Simulation summary

compound	symmetry	system	functional	result	expt.
Sc3NbBe4Si4	P-3m1	-	DFT (r2SCAN)	cell volume per atom 14 Å³ per atom	-
PbCuScS3	Cmcm	-	DFT (r2SCAN)	net magnetization 0.0 μ_B/atom	-
CsTaB2O6	Pmn2_1	-	the Bethe-Salpeter equation (on r²SCAN's bands)	lowest singlet exciton binding energy from the Bethe–Salpeter equation 0.947 eV; energy of the first bright exciton relative to the lowest singlet exciton 200 meV; energy difference ΔE between the first non-dark singlet state and the lowest singlet state 22 meV; total oscillator strength f_tot of the first bright exciton 0.34 per nm³; f_osc (first bright exciton, optimal polarization) 1.0 per nm³; ΔE_ST 224.3 meV	-
Pd2HfS4	I4_1/a	-	Meep, on r²SCAN with the gap of HSE06	wire-grid extinction ratio (ER) at λ = 248 nm 47.9 dB; wire-grid polarizer transmittance at 248 nm 39 %	-
LiCaGa2	Cmcm	-	r²SCAN+rVV10	bandwidth of hyperbolic dispersion 0.00 eV; CIELAB chroma C*_ab 6; CIELAB lightness 81; CIELAB red–green component -2; b* color value (+ yellow, − blue) 5; lowest plasma energy ħω_p over all polarisations 3.31 eV	-
Cu2CdO4	I4_1/a	gap: G0W0, wavelength: 365, period: 100, width: 30, height: 150	Meep, on r²SCAN+U with the gap of G0W0 from r²SCAN	wire-grid extinction ratio (ER) at λ = 365 nm 34.9 dB; wire-grid polarizer transmittance at 365 nm 63 %	-
LiTiO2	Fd-3m	-	DFT (r2SCAN)	average C_abs/V of a small sphere in water (λ = 700–1350 nm) 24.8 μm² per μm³; average C_abs/V of a small sphere in water (λ = 400–700 nm) 13.4 μm² per μm³	-
Sr4Sb2Se(101) surface	Pbam	-	r²SCAN+rVV10	surface energy γ 0.6 J/m^2	-
AgPbZrNbO6	R3	-	DD-RSH-CAM with spin-orbit coupling	theoretical band gap 4.5 eV	-
BiNiO3	P2_1/m	-	r²SCAN+U	maximum local magnetic moment 1.65 μB; magnetic polarization J 0.00 T; magnetic energy difference ΔE = E_other − E_FM (lowest-energy other order) -73 meV per magnetic atom	BiNiO3 (P-1): ordered moment 1.76 μB (for Ni, 5 K, neutron powder diffraction)
MgO2	Pa-3	-	r²SCAN+U	net magnetization 0.0 μ_B/atom	-
BaPbMnReO6	Imm2	-	DFT (r2SCAN)	shear modulus of elasticity 43 GPa; E-modulus 111 GPa	-
CdZn2O3	Cc	-	derived from AMSET without the carriers' screening of phonons (r²SCAN's bands fitted to HSE06's, with spin-orbit coupling), and from the phonons' Boltzmann equation (r²SCAN)	ZT_max (p-type, T = 600 K, κ_ph scaled from 300 K) 0.14	-
ordered Ge0.875Si0.125O2	Immm	temperature: 300	DFT (r2SCAN)	maximum directional lattice thermal conductivity at 300 K from the Boltzmann transport equation with r2SCAN 36.02 W/(m K); lattice contribution to the thermal conductivity at 300 K (directional average, single isotope per element, r2SCAN + BTE) 33.24 W/(m K); τ_4ph⁻¹/τ_tot⁻¹ for heat-carrying modes (r2SCAN-BTE, T = 300 K) 2.4 %; Λ at κ_cum/κ_L = 0.5 (r2SCAN phonon BTE, 300 K) 97.2 nm; κ_L along a at 300 K (BTE, r2SCAN) 30.62 W/(m K); lattice thermal conductivity along the b axis at 300 K (BTE, r2SCAN) 29.32 W/(m K)	-
NaAlSi7P2	P2_1/m	-	hybrid DFT (HSE06)	theoretical band gap 0.9 eV	-
RuSb2S	P2_1/c	-	DFT (r2SCAN)	crystallographic density D_x 6.84 g/cm³; energy above the convex hull of competing phases 99 meV per atom; atomization energy per atom 3.89 eV per atom	-